Calculated properties

Within r²SCAN, neutral Vac_{S} in BaVS2O8 (R-3, rhombohedral) (36 atoms/cell) is found to have a net spin magnetic moment per cell of 3 μ_B and a maximum spin magnetic moment on a single atom of 0.802 μ_B.

Within mTASK, Ga_{W} in a sheet of WSeTe (doped with 25% gallium) (remark: doubtful) is found to have a WF of 5.12 eV.

Within r²SCAN, the (001) surface of WNiSi (Pnma) (3.5 Å film) is found to have a mean nearest-neighbour (NN) spacing of 2.342 Å, a height difference between the highest and lowest nuclei in the film of 2.369 Å and a minimum atomic pair distance r_min of 2.276 Å.

Within optB88-vdW, the (010) surface of RhCu5Al6 (Cmmm, orthorhombic) (6.3 Å thin film) (remark: doubtful: it includes the strain energy of another functional's geometry) is found to have a γ_surf of 1.03 J/m^2.

Neutral V_{Hf} (site 2 of 2) in Hf3Rh2NiInAl2 (Cm, monoclinic) (27 atoms/cell) was studied in r2SCAN+SOC, where its electronic density of states near the Fermi level (within about 0.4 eV) equals 0.553 states/eV per atom.

Neutral V_{Co} in CoTeBr (Cm, monoclinic) (36 atoms/cell) was studied in B3PW91, where its net spin magnetic moment per cell equals 1 μ_B.

The (010) surface of IrNi5 (Cm, monoclinic) (5.1 Å thin film) was studied in PBEsol, where its WF equals 4.77 eV.

A neutral C interstitial in Zr2AuAg (P4mm) (32-atom cell, from the pure elements) was studied in PET-MAD-S 1.6 (machine-learned potential), where its defect formation enthalpy ΔHf equals 0.16 eV.

W_{Ta} in Ta2CSb2 (R-3m, rhombohedral) (1 of 14 replaced) was studied in r2SCAN+D3(BJ), where its lattice parameter a equals 3.236 Å, its c-axis length equals 32.01 Å, its ⟨d⟩ from the doped site to its 3 NNs equals 2.161 Å and its relative change in volume per atom equals -0.193 %.

Within HSE06, In_{Ge} in C11b MoGe2 (1 of 18 replaced) is found to have a substitution energy of 1.19 eV.

Neutral Ga_{In} (site 3 of 3) in ordered In0.375Ga0.625As (Pm, monoclinic) (32-atom cell, μi = μi(pure element)) was studied in PBEsol+D3(BJ) (remark: doubtful: it includes the strain energy of another functional's geometry), where its defect formation enthalpy ΔHf equals -0.12 eV.

A neutral Ti vacancy in TiPdNiAl (F-43m) (32-atom cell) was studied in r²SCAN, where its electronic density of states near the Fermi level (within about 0.4 eV) equals 0.634 states/eV per atom.

Within r2SCAN+D3(BJ)-ATM, NaAu3TiTe4 (P-43m, cubic) is found to have a theoretical width of the largest electronic gap close to EF of 0.971 eV and a theoretical occupied-unoccupied gap of 0.971 eV.

Within r²SCAN, Cd_{Al} in Zr6AlC4 (P21/m, monoclinic) (1 of 4 replaced) is found to have an electronic density of states near the Fermi level (within about 0.4 eV) of 0.349 states/eV per atom.

Neutral Ti_{Ru} (site 2 of 2) in Ti3Ru2 (P4/mmm, tetragonal) (40 atoms/cell) was studied in r2SCAN+SOC, where its electronic density of states near the Fermi level (within about 0.4 eV) equals 0.648 states/eV per atom.

Within r²SCAN, the (110) surface of CrTiZrN3 (I4mm, tetragonal) (4.3 Å thin film) is found to have a mean nearest-neighbour (NN) spacing of 2.047 Å, a height difference between the highest and lowest nuclei in the film of 2.318 Å and a minimum atomic pair distance r_min of 1.985 Å.

Ag4Cu2AsPSe8 (C2, monoclinic) was studied in PBEsol, where its V/N equals 23.2 Å3/atom.

The (001) surface of EuIn2Ir4Ge4 (I-42m, tetragonal) (8.7 Å thin film) was studied in r²SCAN, where its net spin moment equals 0.65 μB per atom.

Within PBEsol, Ag2CuSnSe4 (I-42m, tetragonal) is found to have a C33 of 80.35 GPa, a C44 of 22.04 GPa, a Voigt-Reuss-Hill Poisson ratio ν_VRH of 0.390, a longitudinal sound velocity vl (polycrystalline) of 3.653 km/s, a speed of sound (shear waves, polycrystal) of 1.549 km/s and a Debye temperature ΘD from the average sound velocity of 179.1 K.

Within mBEEF, Zn_{Al} in AlSnO3 (P-31m, trigonal) (1 of 6 replaced) is found to have a net spin magnetic moment per cell of 1 μ_B and a maximum spin magnetic moment on a single atom of 0.136 μ_B.

Within r2SCAN0, Sn substituting for Si in Ba2MgSi2O7 (P-421m) (1 in 8) is found to have a theoretical width of the largest electronic gap close to EF of 6.558 eV and a theoretical occupied-unoccupied gap of 6.558 eV. In the lab, Ba2MgSi2O7 (phase not stated) shows a band gap of 7.44 eV (approximate, host of Eu-doped phosphor, photoluminescence excitation).

The (010) surface of ordered InP0.5Sb0.5 (Cm, monoclinic) (4.4 Å thin film) was studied in HSE06, where its theoretical minimum direct energy gap equals 2.253 eV.

The (11-20) surface of CsO3Br (R3m) (6.4 Å film) was studied in MS1 (remark: doubtful: it includes the strain energy of another functional's geometry), where its γ_surf equals 0.15 J/m^2.

Neutral V_{Ni} in MgScPdNi (F-43m, cubic) (32 atoms/cell) was studied in r2SCAN+rVV10, where its electronic density of states near the Fermi level (within about 0.4 eV) equals 0.595 states/eV per atom.

Within PET-OMat-S (machine-learned potential), CoPt4 (R-3m, rhombohedral) (remark: without LO-TO splitting) is found to have a highest optical phonon frequency at Γ of 250 cm^-1.

Within HSE06, neutral V_{Sc} (site 5 of 6) in YSc6GaN8 (Pmm2, orthorhombic) (32-atom cell, μi = μi(pure element)) (remark: doubtful: it includes the strain energy of another functional's geometry) is found to have a defect formation enthalpy ΔHf of 10.87 eV.

ScSb3Se4TeS (Pm, monoclinic) was studied in LDA (remark: doubtful: the gap is so narrow that the bands may be inverted), where its hole effective mass mh* harmonically averaged over directions equals 0.228 m0.

Within HSE06+BSE, wolframite-type MgMoO4 (P2/c) is found to have a binding energy of the first direct exciton of 0.715 eV, an energy of the lowest optically active exciton of 3.309 eV and a n(589 nm) with excitonic effects of 2.397. In experiments on MgMoO4 (C2/m), the refractive index is 1.84 (powder, at 589 nm, greatest principal value, grain immersion in white light).

Within r²SCAN, the (001) surface of V2MnPd6 (C2/m, monoclinic) (7.7 Å thin film) is found to have a WF of 4.47 eV.

Within HSE06, TiMnCoGe (F-43m, cubic) is found to have a theoretical energy gap of 1.22 eV.

The (001) surface of Sr2NbN3 (C2/c) (12.5 Å film) was studied in HSE06, where its E_vac − E_VBM equals 4.57 eV.

Within AM05, Ta8Pb (I4/mmm, tetragonal) is found to have an electronic density of states near the Fermi level (within about 0.4 eV) of 0.968 states/eV per atom.